* In₂Al₂PBi₃ [P3m1, no. 156], on the lattice of In2Al2PSb3: HSE (remark: doubtful: the cell isn't fully relaxed) theoretical electronic band gap 0.0 eV
* MgCN₂ [R3̄m, no. 166], +1% uniaxial strain along [0001], other dimensions held: DD-r2SCANH theoretical electronic band gap 6.5 eV
* Mg₄ZnS₂Se₃ [Imm2, no. 44], +1.5% biaxial strain in the (001) plane, other dimensions held: HISS theoretical electronic band gap 3.9 eV
* Ca2PdPtH8 [C2/m]: HSE12+SOC theoretical electronic band gap 2.0 eV
* Cr₃MnSn₂ [P4mm, no. 99]: r²SCAN theoretical electronic band gap 0.0 eV
* SOCl2 [P21/m]: HSE06+D3(BJ) theoretical electronic band gap 4.8 eV
* Ta₂Ti₂CN₃ [P3m1, no. 156]: PBEsol+DMFT theoretical electronic band gap 0.0 eV
* BaCd₂AuZn [I4mm, no. 107], on the lattice of BaMg2AuZn: HISS theoretical electronic band gap 0.0 eV
* AuPS₂ [Cm, no. 8], +1.6% uniaxial strain along [001]: HSE06+D3 theoretical electronic band gap 1.0 eV
* BeZnGe₂As₄ [I4̄, no. 82], -0.5% uniaxial strain along [110]: MN12-SX theoretical electronic band gap 1.0 eV
* SrPb₃O₄ [Pm, no. 6]: HSE theoretical electronic band gap 2.7 eV
* Ga2SSe2 [I41md]: vdW-DF3-opt2 theoretical electronic band gap 1.7 eV
* IrRhZn4Si2 [P-6m2]: DFT-LDA theoretical electronic band gap 0.0 eV
* B₅P₃Sb₂ [R3m, no. 160], +1% biaxial strain in the (0001) plane: HSEsol theoretical electronic band gap 0.8 eV
* BaSrI₂Cl₂ [R3m, no. 160]: r2SCAN+D3(BJ)-ATM theoretical electronic band gap 4.8 eV
* Sr2InSbO6 [C2/m]: evGW0@r2SCAN theoretical electronic band gap 4.1 eV; vs expt.: Sr2InSbO6 (P21/c): optical gap 4.0 eV (roughly, leaving aside a weak absorption at lower energies, at room temperature, by diffuse reflectance, on a powder)
* rock-salt MgSe [Fm3̄m, no. 225], +5.4% shear strain between [110] and [001]: GW (G0W0 from PBE) theoretical electronic band gap 2.6 eV; vs expt.: unstrained MgSe (zincblende, F-43m): band gap 4.0 eV
* CdGeP₂ chalcopyrite, -1% biaxial strain in the (110) plane: HSE theoretical electronic band gap 1.8 eV; vs expt.: unstrained CdGeP2 (chalcopyrite, I-42d): band gap 1.8 eV (298 K)
* chalcopyrite MgSiP₂, +2% uniaxial strain along [110], other dimensions held: DD-r2SCANH theoretical electronic band gap 2.2 eV; vs expt.: unstrained MgSiP2 (chalcopyrite, I-42d): band gap 2.03 eV (298 K, pseudodirect, E perpendicular to c, photoconductivity)
* AgSbS [C2/m]: HSE theoretical electronic band gap 0.3 eV
* N [P63/mmc], at 1 GPa: HSE06+D3 theoretical electronic band gap 8.9 eV; vs expt.: N2 (Pa-3): optical gap 8.5 eV (film, 6 K, VUV absorption)
* AlWO₄ [Cmmm, no. 65]: mBEEF theoretical electronic band gap 0.0 eV
* SnSi₁₃ [R3m, no. 160]: TASK theoretical electronic band gap 0.2 eV
* RhSn₂ [I4/mcm, no. 140], +2% biaxial strain in the (001) plane, other dimensions held: r2SCAN+D3(BJ) theoretical electronic band gap 0.0 eV; vs expt.: unstrained RhSn2 (C16, I4/mcm): band gap 0 eV (a metal, no gap)
* Ni₂CuIn [P4/mmm, no. 123]: PBEsol+SOC theoretical electronic band gap 0.0 eV
* NaO [C2/m, no. 12]: HISS theoretical electronic band gap 5.1 eV
* Mg2Hf5Zr3Zn2 [Imm2]: r²SCAN theoretical electronic band gap 0.0 eV
* C₂INO [P1̄, no. 2]: DD-RSH-CAM theoretical electronic band gap 5.7 eV
* Mo₃Cu₂Al [P4/mmm, no. 123]: r2SCAN-L theoretical electronic band gap 0.0 eV
* Ta₃Ru [Pm3̄n, no. 223]: rev-vdW-DF2 theoretical electronic band gap 0.0 eV
* Al₅N₃As₂ [Cm, no. 8]: HSE (remark: doubtful) theoretical electronic band gap 0.2 eV
* GaAl3N4 [P-4m2], +2% biaxial strain in the (100) plane: evGW0@PBEsol theoretical electronic band gap 4.5 eV; vs expt.: GaAl3N4 (alloy, P63mc): band gap 5.2 eV (film, doped, 295 K, photoluminescence)